Hf2SSeTe2 (P3m1), P3m1 ordered phase, 10% dissimilar pairs | optB88-vdW | density of states N(E) averaged over approximately E$_{F}$ ± 0.4 eV 0.210 states/eV per atom
elpasolite AlLiNa$_{2}$H$_{6}$, uniaxially strained by -2% along [110] | GGA-PBEsol (remark: doubtful) | orientationally averaged effective hole mass (harmonic average) 0.589 m0
Al$_{2}$GaYN$_{4}$ (No. 156), in the unit cell of ScGaAl$_{2}$N$_{4}$ | GGA-PBE | calculated minimum direct band gap 2.477 eV
2H-GaAs | r2SCAN+D3(BJ) | elastic tensor component C$_{33}$ 170.6 GPa | elastic tensor component C$_{44}$ 38.25 GPa | isotropic Poisson ratio (VRH) 0.246 | Vickers hardness predicted by an empirical model 7.103 GPa | speed of sound (longitudinal, polycrystalline) 5.123 km/s | S-wave velocity of the polycrystalline material 2.974 km/s; vs lab value: GaAs (F-43m): Poisson's ratio 0.244 (isotropic average of measured elastic constants), Knoop hardness 7.35 GPa (Knoop microindentation), longitudinal speed of sound 5.24 km/s, transverse speed of sound 3.35 km/s (300 K)
AlBiO4 (P3221) | GGA-PBE | D$_{calc}$ 4.981 g cm⁻³ | average nearest-neighbor distance 1.819 Å | a-axis lattice constant 5.300 Å | length of lattice vector c 12.33 Å | average distance from the Bi site to its 4 nearest neighbors 2.017 Å
Zn$_{3}$CdSe$_{4}$ (No. 38) | GGA-PBE | atomic volume 25.0 Å³/atom
SiGe$_{7}$ (No. 38), sheared by +1.2% between the [100] and [010] axes | DFT-LDA | energy difference ΔE with respect to the unstrained lattice 0.420 meV atom⁻¹ | stress in shear 0.522 GPa
SrSc2HfO6 (Imm2), at 4 GPa | GGA-PBEsol | a-axis lattice constant 5.695 Å | unit-cell parameter b 7.843 Å | length of lattice vector c 5.451 Å | D$_{calc}$ 6.166 g cm⁻³ | average nearest-neighbor distance 2.050 Å | minimum distance from Sc to its nearest neighbors 1.982 Å
ZrWS$_{2}$Te$_{2}$ (No. 187) | PBE+D3(BJ) | enthalpy of formation -0.69 eV per atom
Zr$_{2}$Br$_{5}$Cl$_{3}$ (No. 1), (010)-plane biaxial strain: -2.4% | PBE0@PBE | calculated band-gap energy 4.89 eV
Cu$_{3}$Sr$_{2}$O$_{5}$ (No. 71) | GGA-PBEsol | a-axis lattice constant 3.410 Å | unit-cell parameter b 3.914 Å | length of lattice vector c 18.35 Å | D$_{calc}$ 6.045 g cm⁻³ | average nearest-neighbor distance 2.071 Å | minimum distance from Sr to its nearest neighbors 2.586 Å
SnMo$_{2}$WTe$_{8}$, nanosheet, uniaxial strain of +1.5% in the sheet plane, transverse to the shortest primitive vector | rev-vdW-DF2 | density of states N(E) averaged over approximately E$_{F}$ ± 0.2 eV 0.494 states/eV per atom
CuAgS (No. 129), at a pressure of 4 GPa | DFT-LDA | calculated band-gap energy 0.00 eV; vs lab value: CuAgS (room-temperature orthorhombic (beta), Cmc21) at ambient pressure: band gap 1.25 eV (powder, 300 K, diffuse reflectance)
A-type Lu2O3 (P-3m1), +1.5% biaxial strain in the (0001) plane | LAK | energy difference ΔE with respect to the unstrained lattice 3.604 meV atom⁻¹ | average in-plane stress (tensile positive) 4.436 GPa
KAu3S2 (C2/m), -1.5% biaxial strain in the (001) plane | PBE+D3 (remark: doubtful) | orientationally averaged effective hole mass (harmonic average) 0.357 m0
ZrHfO$_{4}$ (No. 115), uniaxially strained by -2% along [001] | GGA-PBEsol | a-axis lattice constant 3.577 Å | length of lattice vector c 5.051 Å | D$_{calc}$ 8.572 g cm⁻³ | average nearest-neighbor distance 2.076 Å | minimum distance from O to its nearest neighbors 2.070 Å | maximum distance from O to its first-shell neighbors 2.081 Å
Zr2Ti2Hf3Si5 (C2) | r2SCAN meta-GGA | atomic volume 17.6 Å³/atom
AlBSb2 (R3m) | GGA-PBE | D$_{calc}$ 4.821 g cm⁻³ | average nearest-neighbor distance 2.410 Å | a-axis lattice constant 4.053 Å | length of lattice vector c 20.44 Å | average distance from the Al site to its 4 nearest neighbors 2.616 Å
Na$_{2}$O (No. 224) | vdW-DF-C09 | atomic volume 21.1 Å³/atom; vs lab value: Na2O (Fm-3m): volume 14.25 Å³/atom (diffraction)
TiHfO$_{4}$ (No. 47), (001)-plane biaxial strain: -2% | r2SCAN meta-GGA | atomic volume 11.1 Å³/atom
Al$_{2}$SiO$_{5}$ (No. 15) | r2SCAN meta-GGA | atomic volume 8.4 Å³/atom; vs lab value: Al2SiO5 (P-1): volume 9.17 Å³/atom (298 K, diffraction)
zabuyelite (Li$_{2}$CO$_{3}$) (No. 15), (100)-plane biaxial strain: -1.5% | GGA-PBE | atomic volume 9.9 Å³/atom; vs lab value: unstrained Li2CO3 (C2/c): volume 9.74 Å³/atom (diffraction)
Sr$_{3}$O$_{2}$Se (No. 139) | MACE-MPA-0 (machine-learned potential) | lowest zone-center optical phonon frequency (negative if imaginary) -106.1 1/cm
CuSeO$_{4}$ (No. 63), uniaxially strained by +0.75% along [100] | GGA-PBEsol | atomic volume 12.0 Å³/atom
HfZrGeTiO$_{8}$ (No. 82) | GGA-PBEsol | elastic tensor component C$_{13}$ 128.3 GPa | elastic tensor component C$_{33}$ 327.8 GPa | elastic tensor component C$_{44}$ 36.90 GPa
Pt$_{3}$Se$_{4}$Te$_{2}$ (No. 12) | GGA-PBEsol | density of states N(E) averaged over approximately E$_{F}$ ± 0.2 eV 0.293 states/eV per atom
Ru2IrNi2Al5 (P4mm) | MACE-MPA-0 (machine-learned potential) | B$_{0}$ 194 GPa
Ta2Se5 (C2/m) | r2SCAN meta-GGA (remark: doubtful) | density of states N(E) averaged over approximately E$_{F}$ ± 0.2 eV 0.072 states/eV per atom
2H delafossite InCuO$_{2}$ | revPBE+D3(BJ) (remark: without LO-TO splitting) | highest Γ-point phonon frequency 696 1/cm; vs lab value: InCuO2 (3-layer polytype, R-3m): highest zone-centre phonon 678 cm⁻¹ (powder, Raman)
SnGeSi$_{6}$ (No. 6) | r2SCAN meta-GGA (remark: doubtful: it includes the strain energy of another functional's geometry) | enthalpy of formation 0.08 eV per atom
In$_{2}$PSb (No. 156), at a pressure of 2 GPa | DFT-LDA | atomic volume 27.9 Å³/atom
NbTiPb$_{2}$O$_{6}$ (No. 123), uniaxially strained by -3% along [110] | GGA-PBEsol (remark: doubtful) | energy difference ΔE with respect to the unstrained lattice 6.174 meV atom⁻¹